With BEEF-vdW, we obtain for Pt5Au (P4/mmm) (-2.4% biaxial strain in the (001) plane) (remark: doubtful) an energy relative to the unstrained structure of 11.03 meV per atom.
With HISS, we obtain for monoclinic Se2Zr (#11) (with the lattice vectors of ZrS2) a calculated smallest direct gap of 1.498 eV. In the lab, unstrained Se2Zr (P-3m1) shows a smallest direct gap of 1.61 eV.
Calculations on orthorhombic S2Se2SnZr (#44) with r2SCAN yield an electron effective mass m* of 0.26 mₑ.
With PBEsol, we obtain for monoclinic Al3GaS4Se4Sr2 (#6) a formation enthalpy of -1.3 eV atom⁻¹.
With PBEsol, we obtain for Al4NP2As (Pmm2) an atomic volume of 18 Å³/atom.
Calculations on Cu2MnZrSe4 (Fmm2) with HISS yield an atomic volume of 24 Å³/atom.
With PBEsol, we obtain for triclinic CdMgS3Zn (#1) an electron effective mass m* of 0.19 mₑ.
Calculations on tetragonal BaFScSi (#129) (ε_biax = +1.5% in the (100) plane, all other strains zero) with GW (G0W0@r²SCAN) yield a calculated E_gap of 1.7 eV.
Calculations on hexagonal YZn2 (#189) with LDA yield a DOS near E_F (about ±0.2 eV) of 0.836 states/eV per atom.
With PBEsol, we obtain for YNi2SiP (I4mm) a formation enthalpy of -1.1 eV atom⁻¹.
With WC, we obtain for orthorhombic Cs3I4Rb (#65) (remark: doubtful: it includes the strain energy of another functional's geometry) a formation enthalpy of -1.7 eV atom⁻¹.
With HSE06, we obtain for rhombohedral CoCrLa2O6 (#148) an atomic volume of 12 Å³/atom.
With PBEsol, we obtain for monoclinic Cd3MgS2Se2 (#6) a θ_D from elastic constants of 211.8 K.
Calculations on CuPt-ordered InGaP2 (R3m) (+2% biaxial strain in the (10-10) plane) with PBEsol yield an atomic volume of 23 Å³/atom.
Calculations on tetragonal Ag2CaSe4Sn (#82) with r²SCAN0 yield a calculated E_gap of 2.3 eV.
With PBEsol, we obtain for monoclinic O6Se2Sn (#14) ((100) plane strained biaxially by -1.2%) an energy relative to the unstrained structure of 0.645 meV per atom and an average in-plane normal stress (+ tensile, − compressive) of -0.578 GPa.
Calculations on monoclinic O2Si (#5) with PBEsol yield a static ε_r of 3. Measurements on O2Si (phase not stated) find a static permittivity of 3.9.
With PBEsol, we obtain for tetragonal PdPt6Ti (#123) (ε_biax = +2% in the (001) plane, all other strains zero) a min. optical phonon freq. at Γ (imag. as negative) of 83.80 cm-1.
With r2SCAN, we obtain for rhombohedral Be2Cd2S3Te (#160) a harmonic average of the effective mass of holes over crystal directions of 0.386 mₑ.
Calculations on cubic InPdPtZr (#216) with rMS-RPBEl yield a DOS near E_F (about ±0.2 eV) of 0.597 states/eV per atom and an average electron speed at the Fermi level of 4.733 10⁵ m/s.
Calculations on orthorhombic Bi2SSc3 (#71) with PET-OMAD-S (machine-learned potential) yield a bulk elastic modulus of 72 GPa.
With evGW0@r²SCAN, we obtain for trigonal CMgO3 (#150) (under uniaxial strain of -1% in the [0001] direction) a calculated smallest direct gap of 9.064 eV.
With HSE06, we obtain for delafossite O2PdRh a DOS near E_F (about ±0.2 eV) of 0.090 states/eV per atom.
Calculations on tetragonal AlKO4Si (#82) (ε_biax = +3.6% in the (110) plane, all other strains zero) with PBEsol (remark: without LO-TO splitting) yield a highest Γ-point phonon frequency of 991 cm-1.
Calculations on orthorhombic GeSiZr4 (#74) with PET-OMat-S (machine-learned potential) yield a bulk elastic modulus of 111 GPa.
With r2SCAN, we obtain for Rh4As4Se3S (Cm) a formation enthalpy of -0.7 eV atom⁻¹.
With r2SCAN, we obtain for orthorhombic GaMg2Si (#38) (under uniaxial strain of -1.5% in the [100] direction) an a of 3.857 Å, a b-axis lattice constant of 4.114 Å, a lattice parameter c of 9.577 Å, a crystal density of 3.201 g/cm3, an average nearest-neighbor distance of 2.576 Å and a shortest Ga–X distance (X in the first shell) of 2.446 Å.
Calculations on trigonal S3Sb2Y4 (#164) with rVV10 yield an atomic volume of 28 Å³/atom.
With PBEsol, we obtain for trigonal CuH6IrK2 (#164) (ε_biax = +1% in the (0001) plane, all other strains zero) a calculated E_gap of 1.7 eV.
With mBEEF, we obtain for rhombohedral HfO3Pb (#148) (remark: doubtful: it relaxed to a cell whose proportions differ from the given one's by over 8%) an atomic volume of 18 Å³/atom. Experimentally, HfO3Pb (Pbam) has a volume of 14.12 Å³/atom (diffraction).
Calculations on ZnRh2In (Fm-3m) (on the lattice of LiRh2In) with TM (remark: doubtful) yield an average electron speed at the Fermi level of 6.860 10⁵ m/s.
With vdW-DF-cx, we obtain for trigonal Hf2N4Ta3 (#164) a DOS near E_F (about ±0.2 eV) of 0.333 states/eV per atom.